When an atomically thin sheet of SSeSi [P2₁/c] (N = 2 layers) is calculated with HSE06+D3, the theoretical smallest valence-to-conduction band gap at the same k-point is 4.057 eV.

When a (001)-oriented ordered SrSe₀.₈Te₀.₂ surface [I4/m] (slab thickness = 6.3 Å) is calculated with DFT-HSE06, the theoretical smallest valence-to-conduction band gap at the same k-point is 3.275 eV.

When a (100)-oriented Al₂As₆Ga₃In surface [C2] (slab thickness = 6.1 Å) is calculated with DFT-HSE06, the theoretical smallest valence-to-conduction band gap at the same k-point is 0.922 eV.

We ran r²SCAN+rVV10 on an atomically thin sheet of Sb₆SeTe₈ [C2/m] (N = 2 layers) and found that its theoretical smallest valence-to-conduction band gap at the same k-point is 0.592 eV.

When HfZrSnS6 [R3] is calculated with DFT (LDA), the theoretical smallest valence-to-conduction band gap at the same k-point is 0.947 eV.

When an atomically thin sheet of Mo₂S₄Te₂W [Cm] (N = 2 layers) is calculated with SOGGA, the theoretical smallest valence-to-conduction band gap at the same k-point is 1.377 eV.

When a (101̄0)-oriented CdPb₅S₆ surface [P3̄m1] (slab thickness = 10.7 Å) is calculated with DFT-PBEsol, the theoretical smallest valence-to-conduction band gap at the same k-point is 0.840 eV.

We ran DFT-HSE06 on O₄SiTi [P2₁/c] and found that its theoretical smallest valence-to-conduction band gap at the same k-point is 3.245 eV.

We ran DFT-HSE06 on a (010)-oriented ordered Hg₀.₆Zn₀.₄Te surface [Imm2] (slab thickness = 11.2 Å) and found that its theoretical smallest valence-to-conduction band gap at the same k-point is 1.528 eV.

We ran r²SCAN+SOC on LaO₄V [I4₁/a] and found that its theoretical smallest valence-to-conduction band gap at the same k-point is 3.711 eV.

When BiGeScTe₄ [R3m] is calculated with HSE03, the theoretical smallest valence-to-conduction band gap at the same k-point is 1.105 eV.

We ran DFT-HSE06 on durangite (AlAsFNaO₄) and found that its theoretical smallest valence-to-conduction band gap at the same k-point is 5.909 eV.

We ran r²SCAN+rVV10 on a (112̄0)-oriented AgI₅Na₄ surface [R3̄m] (slab thickness = 8.9 Å) and found that its theoretical smallest valence-to-conduction band gap at the same k-point is 3.319 eV.

When a (100)-oriented As₄GeSnZn₂ surface [I4̄] (slab thickness = 5.7 Å) is calculated with DFT-HSE06, the theoretical smallest valence-to-conduction band gap at the same k-point is 0.469 eV.

When BiOsSe [P2₁/c] is calculated with HISS, the theoretical smallest valence-to-conduction band gap at the same k-point is 1.794 eV.

When a (100)-oriented AgLaSe₃Sr surface [P2₁/m] (slab thickness = 7.6 Å) is calculated with DFT-r2SCAN, the theoretical smallest valence-to-conduction band gap at the same k-point is 1.541 eV.

We ran DFT (LDA) on CdMgO₄Zn₂ [I4̄m2] and found that its theoretical smallest valence-to-conduction band gap at the same k-point is 2.006 eV.

We ran DFT-PBEsol on a (010)-oriented AgBi₂FO₃ surface [P2₁/m] (slab thickness = 8.9 Å) and found that its theoretical smallest valence-to-conduction band gap at the same k-point is 1.716 eV.

When a (112̄0)-oriented CaHSbZn surface [R3m] (slab thickness = 4.3 Å) is calculated with BLYP+D3(BJ), the theoretical smallest valence-to-conduction band gap at the same k-point is 1.930 eV.

When an atomically thin sheet of ordered GaSe₀.₅S₀.₅ [Pm] (N = 2 layers) is calculated with PBEsol+D3(BJ), the theoretical smallest valence-to-conduction band gap at the same k-point is 1.821 eV.

We ran DFT-HSE06 on a (100)-oriented ordered Mg₀.₅Cd₀.₅S surface [Pna2₁] (slab thickness = 10.6 Å) and found that its theoretical smallest valence-to-conduction band gap at the same k-point is 3.315 eV.

We ran HISS on a (010)-oriented Cd₃Mg₂S₂Se₃ surface [Cm] (slab thickness = 8.4 Å) and found that its theoretical smallest valence-to-conduction band gap at the same k-point is 3.376 eV.

We ran DFT-PBEsol on Rb2KRhF6 [Fm-3m] and found that its theoretical smallest valence-to-conduction band gap at the same k-point is 2.158 eV.

We ran PBEsol+D3(BJ) on a (112̄0)-oriented Al₂As₂Sr surface [P6₃/mmc] (slab thickness = 4.0 Å) and found that its theoretical smallest valence-to-conduction band gap at the same k-point is 0.713 eV.

Measurements on Sb2SSe2 (alloy, Pnma) find a band gap of 1.25 eV (nanostructure, optical absorption). When Sb2SSe2 [R3m] is calculated with HSE06+D3, the theoretical smallest valence-to-conduction band gap at the same k-point is 0.798 eV and the hole eff. mass (directional harmonic avg.) is 1.343 mₑ.

When AsBi₃S₃ [P2₁/m] is calculated with HISS, the theoretical smallest valence-to-conduction band gap at the same k-point is 1.055 eV.

We ran DFT-HSE06 on the (11-20) surface of Cd3Zn2Se2Te3 [R3m] (4.4 Å film) and found that its theoretical smallest valence-to-conduction band gap at the same k-point is 2.842 eV.

When CaClCs₂I₃ [Immm] is calculated with HISS, the theoretical smallest valence-to-conduction band gap at the same k-point is 5.490 eV.

We ran DFT-HSE06 on La₂OS₂ [Cmc2₁] and found that its theoretical smallest valence-to-conduction band gap at the same k-point is 3.168 eV.

When a (110)-oriented As₂InK₂Li surface [Cmce] (slab thickness = 9.9 Å) is calculated with HSEsol, the theoretical smallest valence-to-conduction band gap at the same k-point is 1.371 eV.

When a (010)-oriented AlAs₂In₂Sb surface [Cm] (slab thickness = 6.5 Å) is calculated with DFT-HSE06, the theoretical smallest valence-to-conduction band gap at the same k-point is 1.304 eV.

Measurements on bulk Cs2SnCl6 (vacancy-ordered double perovskite, Fm-3m) find a band gap of 3.9 eV. When the (10-10) surface of Cs2SnCl6 [P-3m1] (12.5 Å film) is calculated with DFT-PBEsol, the theoretical smallest valence-to-conduction band gap at the same k-point is 2.742 eV.